Zn3STe2 [P63mc] | DFT-r2SCAN | m_e*: 0.17 m0
MgCdSi2P4 [I-4] | DFT-HSE06 | computed minimum direct band gap: 2.128 eV
La8Se3O [Cm] | DFT-r2SCAN | formation enthalpy: -1.43 eV/atom
RbZnSb [P63/mmc] | DFT-HSE06 | computed band gap E_g: 1.12 eV
HfSnS4 [I-4] | DFT-HSE06 | computed band gap E_g: 2.53 eV
Ir4NiAu [P4/mmm] | DFT-HSE06 | C33: 364.6 GPa | C44: 137.3 GPa | Voigt-Reuss-Hill Poisson ratio ν_VRH: 0.294 | longitudinal sound speed in the polycrystalline material: 4.843 km/s | transverse elastic wave velocity in the polycrystal: 2.615 km/s | Debye temperature from elastic constants: 360.3 K
FrCs2I3Br6 [C2/m] | DD-RSH-CAM | computed band gap E_g: 4.07 eV
ordered In0.75Ga0.25P0.75Sb0.25 [R3m], +3% uniaxial strain along [1-100] | PET-OMat-S (machine-learned potential) | lowest ω_opt(Γ) (< 0 if imaginary): 37.73 cm⁻¹
CdLa2N2 [I4/mmm] | DFT-HSE06 | density of states N(E) averaged over approximately E_F ± 0.2 eV: 0.222 states/eV per atom
ordered Sc0.5In0.5N [I41/amd] | DFT-HSE06 | computed band gap E_g: 2.45 eV
HgBe7S5Se3 [P3m1] | DFT-PBEsol (remark: doubtful) | mean electronic dielectric constant ε_∞: 6.236 | long-wavelength refractive index n_∞ averaged over polarisation directions: 2.497
silica (SiO2) [C2], -1.5% uniaxial strain along [100] | Tersoff (force field) | volume: 18.7 Å^3/atom [experimental value: unstrained SiO2 (P3121): volume 12.58 Å³/atom (diffraction)]